According to HSE06, Sb_Si (site 3 of 4) in Ti2Pt2GeSi (space group Pm) (1 in 8) has a calculated maximum gap around the Fermi energy of 1.578 eV and a calculated occupied-unoccupied gap of 0.000 eV. At the revPBE0 level, Ni_Ag in chalcopyrite AgAlSe2 (1 in 8) shows a calculated maximum gap around the Fermi energy of 2.741 eV, a calculated occupied-unoccupied gap of 2.741 eV, a total magnetic moment per cell of 1 μ_B and a highest spin magnetic moment among all atomic sites of 0.934 μ_B. When undoped AgAlSe2 (chalcopyrite, I-42d) is measured, the band gap is 2.55 eV. At the GGA-PBEsol level, a neutral Ag vacancy in wurtz-stannite AgCd2GaSe4 (space group Pmn21) (32-atom cell) shows a calculated maximum gap around the Fermi energy of 0.654 eV and a calculated occupied-unoccupied gap of 0.000 eV. Experiment gives undoped AgCd2GaSe4 (Pmn21) a band gap of 1.7 eV (293 K, optical absorption edge). According to HSE06, LiTlZnSe2 (space group C2/m) has a calculated maximum gap around the Fermi energy of 2.127 eV and a calculated occupied-unoccupied gap of 2.127 eV. At the HSE06 level, tetragonal SrHfO3 shows a calculated maximum gap around the Fermi energy of 5.649 eV and a calculated occupied-unoccupied gap of 5.649 eV. In the lab, SrHfO3 (cubic perovskite, Pm-3m) shows a band gap of 6.1 eV. According to HISS, Sb substituting for P (site 3 of 4) in In5Ga3P4As4 (space group R3m) (1 in 12) has a calculated maximum gap around the Fermi energy of 1.070 eV and a calculated occupied-unoccupied gap of 1.070 eV. At the B3PW91 level, Bi_Se in BeZnSeTe (space group R3m) (1 in 7) shows a calculated maximum gap around the Fermi energy of 1.257 eV, a total magnetic moment per cell of 1 μ_B and a highest spin magnetic moment among all atomic sites of 0.243 μ_B. According to HSE06, V_S⁰ (5-fold site) in La4MnOS6 (space group P6_3mc) (24-atom cell) (remark: not the ground state; doubtful) has a calculated maximum gap around the Fermi energy of 1.684 eV. According to r2SCAN+D3(BJ), Pt_Al in 2H-CuAlO2 (space group P6_3/mmc) (12.5% Pt) has a calculated maximum gap around the Fermi energy of 1.320 eV and a calculated occupied-unoccupied gap of 0.000 eV. At the optB88-vdW level, Sb_Ge (site 6 of 9) in Ge9Si7 (space group P3m1) (1 in 27) shows a calculated maximum gap around the Fermi energy of 0.225 eV and a calculated occupied-unoccupied gap of 0.000 eV. At the HSE06 level, SrRuOsO6 (space group P312) (remark: doubtful) shows a calculated maximum gap around the Fermi energy of 1.365 eV, a calculated occupied-unoccupied gap of 1.365 eV and a highest spin magnetic moment among all atomic sites of 2.005 μ_B. According to DD-r2SCANH, KNbO3 (space group P4mm) has a calculated maximum gap around the Fermi energy of 3.509 eV and a calculated occupied-unoccupied gap of 3.509 eV. At the DD-r2SCANH level, Mg2Zn6S5Se3 (space group P3m1) shows a calculated maximum gap around the Fermi energy of 3.269 eV and a calculated occupied-unoccupied gap of 3.269 eV. According to HSE06, Sb_As in BaPtAs2O8 (space group C2/m) (1 in 6) has a calculated maximum gap around the Fermi energy of 3.342 eV and a calculated occupied-unoccupied gap of 3.342 eV. At the HISS level, K2S2O5 (space group P2_1/m) shows a calculated maximum gap around the Fermi energy of 5.398 eV and a calculated occupied-unoccupied gap of 5.398 eV. At the DD-r2SCANH level, Ag_Pd in ZrPd2O6 (space group P-31m) (1 in 6) shows a calculated maximum gap around the Fermi energy of 0.373 eV, a calculated occupied-unoccupied gap of 0.000 eV, a total magnetic moment per cell of 1 μ_B and a highest spin magnetic moment among all atomic sites of 0.433 μ_B.